CrB-type ThCo: calculated and measured properties

Volume
- lab: 21.16 Å³/atom (diffraction)
- calculated, DFT (PBE): 20.71 Å³/atom
- calculated, r2SCAN+rVV10: 20.1 Å³/atom
- calculated, DFT (r2SCAN): 20.41 Å³/atom
- calculated, DFT (PBEsol): 19.71 Å³/atom